crystal, space group, system, method, remark, result, lab value
In₂AlSb₃, #119, +1% isotropic strain within the (001) plane, rev-vdW-DF2, -, volume 34.6 Å³/atom, -
monoclinic lanthanum orthotantalate, #14, "ε_[010] = +1%, uniaxial", MS2, -, hole mass (harmonic mean over directions) 2.126 m_e, -
cubic lead(II) zirconate, #221, initial space group: Pm-3m, SevenNet-0 (machine-learned potential), -, volume 14.9 Å³/atom, "PbZrO3 (Pbam): volume 14.25 Å³/atom (300 K, diffraction)"
MnFe₂Ni₉, #65, -, MACE-MPA-0 (machine-learned potential), -, bulk modulus 204 GPa, -
In₂ScAlO₆, #187, -, MACE-MPA-0 (machine-learned potential), -, shear modulus (Hill average) 68.87 GPa; Young's modulus (Hill average) 180.6 GPa; elastic constant C11 248.2 GPa; elastic constant C12 142.3 GPa; elastic constant C13 99.75 GPa; elastic constant C33 257.1 GPa, -
TaWS₄, #187, -, LDA, -, lowest optical phonon at the zone centre (negative if imaginary) 31.62 cm⁻¹, -
CdPbS2, P4/mmm, at 6 GPa, PBE, -, volume 22.1 Å³/atom, -
Cu₂CdSnO₄, #164, under 8 GPa, PBEsol, -, lattice constant a 3.288 Å; lattice constant c 11.51 Å; density 6.503 g/cm³; mean distance to the nearest neighbour 1.875 Å; shortest distance from O to its first shell of neighbours 1.737 Å; longest distance from O to its first shell of neighbours 1.837 Å, -
Pb2TiZrO6, P4mm, -, SevenNet-0 (machine-learned potential), -, formation energy -2.39 eV/atom, -
MgZnO2, P3m1, +0.5% biaxial strain in the (0001) plane, optB88-vdW, without LO-TO splitting, highest zone-center phonon frequency 532 cm-1, -
Cs₂Zn₃N₂Te, #191, -, HSE06@PBE, -, calculated band gap 1.35 eV, -
rutile nickelous fluoride, -, -, B3LYP, -, net magnetic moment 0.00 μB/atom, -
zirconium(IV) silicate, #65, under 6 GPa, MACE-MPA-0 (machine-learned potential), without LO-TO splitting, highest zone-center phonon frequency 834 cm-1, "ZrSiO4 (zircon, tetragonal, I41/amd) at ambient pressure: highest zone-centre phonon 1008 cm⁻¹ (Raman spectroscopy)"
La₂Rh₂Li, #127, -, PET-OMAD-S (machine-learned potential), -, volume 22.2 Å³/atom, -
HgZnSSe, #156, -, PET-OMAD-S (machine-learned potential), -, lowest optical phonon at the zone centre (negative if imaginary) 22.03 cm⁻¹, -
SrSc₂B₂O₇, #155, -, PBE, -, formation energy -2.97 eV/atom, -
ScTaBi₂Cl₂, #10, under 4 GPa, PBE+D3(BJ), -, volume 22.1 Å³/atom, -
K2RbScCl6, Fm-3m, -, r2SCAN, -, formation energy -2.26 eV/atom, -
wurtzite magnesium selenide, -, -, PET-MAD-S 1.6+D3(BJ) (machine-learned potential), -, formation energy -1.47 eV/atom, "MgSe (phase not stated): formation enthalpy -272.9 kJ/mol, or -1.414 eV/atom"
CaSrTi₂O₆, #123, under 6 GPa, GLLB-SC, -, mean electron effective mass 0.70 m_e, -
CSi₇, #6, "ε_[100] = -4.5%, uniaxial", r2SCAN, -, volume 16.8 Å³/atom, -
Cd₂PF, #166, -, LDA, -, calculated band gap 0.00 eV, -
In3ScO6, R3, -0.75% biaxial strain in the (0001) plane, PBE, -, volume 13.0 Å³/atom, -
potassium fluoride, #225, -, GW (G0W0@PBE), -, calculated band gap 10.27 eV, band gap 11.0 eV
ordered Zr₀.₅Ti₀.₅Se₂, #119, -, PBEsol, -, density of states within about 0.2 eV of the Fermi level 0.261 states/eV per atom, -
matlockite (PbFCl), P4/nmm, at 4 GPa, PBE, -, mean electron effective mass 0.41 m_e, -
BP, P63/mmc, -, r²SCAN+rVV10, -, lowest optical phonon at the zone centre (negative if imaginary) 49.15 cm⁻¹, -
Sc₂Fe₁₇C₃, #166, -, PET-OMat-S (machine-learned potential), -, formation energy -0.09 eV/atom, -
CaCrO4, I41/amd, -0.75% biaxial strain in the (001) plane, PBE, -, mean electron effective mass 1.39 m_e, -
HgZnSn2O6, R3, -, PBE, doubtful, hole mass (harmonic mean over directions) 2.950 m_e, -
Ge₂Sb₂Se₅, #8, -, PBEsol, -, formation energy -0.22 eV/atom, -
PtNi₃Ge₂Si₂, #6, +1.2% isotropic strain within the (100) plane, PBEsol, -, longest distance from Ge to its first shell of neighbours 2.797 Å; strain normal to the (100) plane -1.144 %, -